First-principles data

ZrSiO4 (I41/amd), vacancy of Zr, charge -2, atom: O with 1 O at 1.49 Å, 1 Si at 1.71 Å and 1 Zr at 2.38 Å, 2.3 Å from the defect by r²SCAN ΔSCF (remark: such values missed their lab check; less sure, as charge may have moved towards the hole) → O 1s core-level shift (CLS) referenced to the ideal bulk crystal 1.88 eV, final-state term of the O 1s CLS (referenced to the defect-free bulk) -0.17 eV
amorphous Si3N4 with 4.3 NH2 and 4.3 NH per 100 Å² of surface, full inhibitor layer of pyrrole (bound by pyrrole → C4H4N* + H*, opening a bond of the surface), 1.16 nm² surface unit cell, packing density 1.7 molecules/nm² by rev-vdW-DF2//r²SCAN+rVV10 (remark: r2SCAN+rVV10 missed its lab check on layers' densities and losses; one more molecule would fit; one patch of a glass that a learned potential made; sensitive to the site; the slab has a lower form; this layer may not form) → average reaction energy per molecule -1.44 eV, ΔE for re-adding the most weakly bound molecule to the layer -0.99 eV
an adlayer of atomic O on Si-terminated hexagonal MoSi2(10-11), 1.07 nm² cell by r²SCAN+rVV10//rev-vdW-DF2 (remark: not checked against measurements; lies above a mixture of thinner and denser layers in rev-vdW-DF2) → integral formation energy per adsorbate at 3.7 nm⁻², referred to gaseous O2 -3.70 eV, integral formation energy per adsorbate at 9.4 nm⁻², referred to gaseous O2 -3.81 eV
otherwise clean Si(001)-(2×1) surface, band of the symmetric Si-H stretch of SiH2 bonded to Ge and Si (one mode per cell) at the reacting site before the step SiH2* → SiH* + H* (bridging neighbouring atoms of two dimers in one row (Si and Ge)), 2.4 nm² supercell by r²SCAN+rVV10 → band position (harmonic approximation) 2155 cm⁻¹, anharmonic vibrational frequency in the Morse approximation 2074 cm⁻¹, harmonic frequency with H replaced by D 1542 cm⁻¹
amorphous oxide with a metal composition of In:Ga:Zn = 4:2:3, Zn atom (neighbours O at 1.90, 2.00, 2.02 and 2.05 Å; nearest metal Zn at 2.91 Å; 2.43 Å from the defect) at interstitial H (charge +1; as a hydroxyl; nearest metals Zn at 2.3 Å, Zn at 2.4 Å, Zn at 2.8 Å, In at 2.9 Å and Zn at 2.9 Å) by LAK ΔSCF on r²SCAN geometries (remark: not checked against measurements; a learned potential made the glass; without the cell's charged background, about 0.2 eV higher per unit of positive charge) → Zn 2p core-level shift (CLS) from the mean Zn binding energy in the pristine film 0.11 eV
hexagonal Laves phase zirconium dialuminide by rev-vdW-DF2 → E_form -0.5 eV atom⁻¹; vs experimental value: formation enthalpy = -147 kJ/mol (give or take 0.024, at 298 K, from a review of thermodynamic studies)
rutile TiO2 with 1 Sn for Ti in 8 formula units, (101) film clamped to the lattice of SnO2, space group P1 by LDA (remark: not checked against measurements; for one orientation of the dopants) → elastic strain energy relative to the stress-free state 98.0 meV per formula unit, mean biaxial stress (negative if compressive) 10.8 GPa, in-plane lattice-mismatch strain via basal parameter a (negative if compressive) 3.21 %, in-plane misfit strain from the c lattice constant (tensile positive) 8.10 %
dissociation of gaseous IrCl(CO)3 into IrCl(CO)2 and CO by B2GP-PLYP-D3(BJ)//ωB97X-D3(BJ) (remark: not checked against measurements) → D_0 1.51 eV
reaction Ni(tmeda)Cl2(g) + 5/2 AlH(CH3)2(g) → NiAl(s) + 5/6 Al(CH3)3(g) + 2/3 AlCl3(g) + tmeda(g) + 5/2 CH4(g), tmeda: tetramethylethylenediamine by CCSD(T) with measured sublimation enthalpies and rev-vdW-DF2's formation energy of the solid → change in enthalpy on reaction, ΔH, at 298 K -4.48 eV
barium-doped HfO2 in the polar Pca2_1 phase, Ba on 3.12% of cation sites with compensating V_O on 1.56% of O sites, Hf31BaO63 SQS (one configuration), (111) film, in-plane strain -3% biaxial, single domain, long axis labelled 1, polarization axis labelled 3 with its sense taken from the fluorite parent by LDA (remark: not checked against measurements) → piezoelectric tensor element e33 -2.58 C/m2, piezoelectric tensor element e31 -1.07 C/m2, piezoelectric tensor element e32 -1.93 C/m2, piezoelectric tensor element e15 -0.07 C/m2, piezoelectric tensor element e24 0.70 C/m2
unsupported 4-cation-layer slab model of the rutile (P42/mnm) TiO2 (110) surface, 2×1 surface supercell (38 Å²), each surface carrying 2 substitutional NH on O sites by one-shot HSE06 on r²SCAN+rVV10 orbitals and geometries (remark: this method missed its lab check; sensitive to the arrangement of H; the k-mesh can miss a band edge) → ionization energy (IE) from the bulk VBM to the mean vacuum level of the two faces 6.52 eV
MoO2I2 adsorbed on Mo(321) precovered with 5.4 Al per nm², 1.11 nm² cell by rev-vdW-DF2 (remark: this method missed its lab check on clean surfaces; it may split as it lands) → adsorption energy, with more negative values meaning stronger binding -5.86 eV, change in adsorption energy relative to the clean surface (positive = weaker binding) 1.21 eV
alpha-quartz silicon(IV) oxide, nitrogen atom occupying an oxygen lattice site paired with a magnesium atom occupying a silicon lattice site, charge state +2, total spin 1/2, approximate point group C1 by DD-PBE0 on HSE06 geometries → integrated spin density summed over all Mg sites 0.00 electrons, integrated spin density summed over all N sites 0.80 electrons, integrated spin density summed over all O sites 0.17 electrons, integrated spin density summed over all Si sites 0.03 electrons
3C-SiC (F-43m), Cl on C's site, in its lowest form at each charge by r2SCAN (remark: not checked against measurements) → Ω_rel for q = +1 with EF at the valence-band maximum 11.2 Å³, relaxation volume in charge state +1 with the Fermi level at the conduction band minimum 10.7 Å³, dE_f/dε_∥ ((001) biaxial strain, tension positive, charge state +1, EF = E_VBM) -214 meV/%, formation energy change per unit tensile strain under [110] uniaxial stress, q = +1, EF at the valence band maximum -114 meV/%
gas-phase reaction BMe(OH)2 → B(OH)2 + Me by PBE0-D3(BJ) (remark: not checked against measurements) → bond dissociation energy at 298 K (as an enthalpy) 428.9 kJ/mol, reaction entropy change at 298 K, 1 bar 150 J/(mol K)
solid Ir(C15H23Si2)(cod) (C15H23Si2 has SMILES C[Si](C)(C)c1cc([Si](C)(C)C)[c-]2ccccc12), molecular crystal, space group P21/c, 4 formula units per primitive cell, hypothetical packing copied from the Co analogue by rev-vdW-DF2 → density 1.676 g/cm³, lattice constant along the unique axis 13.383 Å
a single Co adatom on Ru(0001) with Si in a quarter of its top layer by PBEsol (remark: not checked against measurements; the added element's arrangement is assumed) → activation energy for adatom hopping along the easiest direction 0.552 eV, exchange diffusion barrier with a surface atom 0.605 eV
the aqueous conversion of [Co(H3SiO4)2(H2O)4] (octahedral, quartet, ligand bound by 2 O, protonated at O ×6) to [Co(H3SiO4)2(H2O)2] (tetrahedral, quartet, ligand bound by 2 O, protonated at O ×6), balanced by liquid water; ligand, in any protonation state: silicate by r²SCAN-D4/SMD//B3LYP-D4 with no outer waters (remark: not checked against measurements) → ΔG°(25 °C) 6.9 kJ/mol
the aqueous cleavage of the Si-Si bond of Si(SiH3)2(OH)-SiH3 (a cluster model of silicon) by F⁻, 4 further explicit waters, etchant at 1 mol/L, associative path by r²SCAN-D4/SMD//B3LYP-D4 (remark: this method missed its lab check; the change with temperature is unreliable) → log10(k_Eyring/s⁻¹) per bond at 80 °C with 1 mol/L etchant 1.4
H2S/porous h-BN (one molecule, free-standing monolayer, one six-atom ring removed, one H on each of the 6 pore-edge atoms) by rev-vdW-DF2 on r²SCAN+rVV10 geometries (remark: r2SCAN+rVV10 missed its lab check on the few such cases measured) → physical adsorption energy (negative = energetically favorable) -0.200 eV
bond scission of adsorbed PFO that gives PF* and O* on iridium (111) by r²SCAN+rVV10//rev-vdW-DF2 (remark: the same calculation in rev-vdW-DF2 missed its lab check) → activation energy from the adsorbed reactant 1.71 eV
zinc-blende Ge0.5Si0.5, magnesium atom occupying a silicon lattice site, ordered structure, -2 charge state, defect concentration 1×10²⁰ cm⁻³, electron-phonon scattering neglected by r²SCAN + T-matrix and Boltzmann transport (remark: this method missed its lab check on dopants that give free carriers; the change in the bonds probably reaches beyond the atoms calculated; the real, disordered material conducts heat much less well) → lattice contribution to thermal conductivity at room temperature including boundary scattering with Lb = 20 nm 7.43 W/(m K), lattice contribution to thermal conductivity at room temperature including boundary scattering with Lb = 100 nm 15.0 W/(m K), lattice contribution to thermal conductivity at room temperature including boundary scattering with Lb = 1000 nm 27.8 W/(m K)
a-InGaZnO4 (low density, 4.75 g/cc), O atom (bonded to 2 In and 1 Ga; 2.91 Å from the defect) at an O vacancy holding one H (charge +1; as H on metal; the missing O was bonded to 2 Ga and 1 Zn; nearest metals Ga at 1.7 Å, Ga at 1.9 Å, Zn at 2.3 Å, Ga at 3.6 Å and In at 3.8 Å) by HSE06 on r²SCAN geometries (remark: such values missed their lab check; a learned potential made the glass) → ¹⁷O quadrupolar coupling constant C_Q 5.07 MHz
bare MgO(100), etch step *OH + *OH → *O + H2O(g) (H2O forming from OH and a neighbouring OH; once the site has reacted with 2 HF), 1.41 nm² cell by r²SCAN+rVV10 (remark: not checked against measurements; a better way to the gas may need less; a higher saddle may lie on the way; the initial surface may have a lower form; the saddle covers only a later part of the step) → ΔE_overall (maximum of later-state minus earlier-state energy, incl. desorption) 1.57 eV
GaAs (F-43m) with Si on 3.7% of the Ga sites (8.1×10²⁰ cm⁻³), periodic array of neutral dopants, at the undoped r2SCAN lattice, no spin-orbit coupling by TASK on r²SCAN geometries (remark: not checked against measurements) → ΔE_VBM (doped minus undoped, host cores aligned) -0.062 eV, Bloch spectral weight of the VB edge 98 %, silicon character of the valence band edge 0.3 %, host-core-aligned shift of the conduction band minimum (CBM) with doping -0.164 eV, remaining spectral weight at the bottom of the conduction band 82 %, Si contribution to the conduction band minimum 7.1 %
organosilicate glass (SiCOH) with CH3/Si = 1 (Si22C22O33H66 model), one N2 molecule, lowest-energy interstitial site of one cell, centre 2.64 Å from the nearest pristine host atom, shortest contact with the host N···H 2.56 Å, static configuration by r²SCAN+rVV10 (remark: the glass is a bond-switching model) → molecular Bader charge -0.02 e, intramolecular bond length 1.112 Å, greatest distance moved by any atom of the glass 0.34 Å, glass deformation energy E_def 0.02 eV
solid Al(C2H6Te)Cl3 (C2H6Te has SMILES C[Te]C), molecular crystal, space group Pbcm, 4 formula units per primitive cell by rev-vdW-DF2 (remark: this method missed its lab check on differences between like compounds; probably too high, as the crystal has no thermal expansion or disorder) → molar entropy of sublimation at T = 298 K and p = 1 bar 214 J/(mol K)
HfN(100) slab, Hf/N-terminated, with adsorbed atomic H by RPBE//rev-vdW-DF2 (remark: the same calculation in rev-vdW-DF2 missed its lab check; the program warned about an electronic state) → E_f [reference species: H2(g)] -0.36 eV
hydroxylated α-Al2O3(0001) termination with 15.3 μ-OH/nm², Ge atom (bonded to 2 H, and to O of the surface) of intact adsorbed GeH2, surface coverage 0.73 nm⁻² by HSE06 ΔSCF on r²SCAN+rVV10 geometries (remark: its lab check passed, but had no case like this; a 3p hole stands in for the 3d one) → binding energy Eb of the germanium 3d5/2 level with respect to the vacuum level of the surface without adsorbates (calibrated to one measured line) 34.08 eV
CH3 adsorbed on IrAl(110) exposing both Al and Ir atoms by optB88-vdW//rev-vdW-DF2 (remark: the same calculation in rev-vdW-DF2 missed its lab check) → adsorption energy, with more negative values meaning stronger binding -1.99 eV, formation energy with CH4(g) and H2(g) as reference states 0.42 eV
gas-phase dissociative electron attachment e⁻ + ZnEt2(NHMe2) → ZnEt(NHMe2)⁻ (as loosely held pieces) + C2H5 by r²SCAN-D4//ωB97X-D3(BJ) (remark: not checked against measurements) → thermochemical threshold Eth(0 K) 2.08 eV
interstitial hydrogen in amorphous gallium zinc oxide (Ga:Zn = 1:5), mean across sites by HSE06 (remark: a learned potential made the glass; not checked against measurements) → lowest single-hop barrier for proton transfer to another O, charge +1 0.78 eV, Ea,min of a single metal-to-metal H hop, q = -1 0.82 eV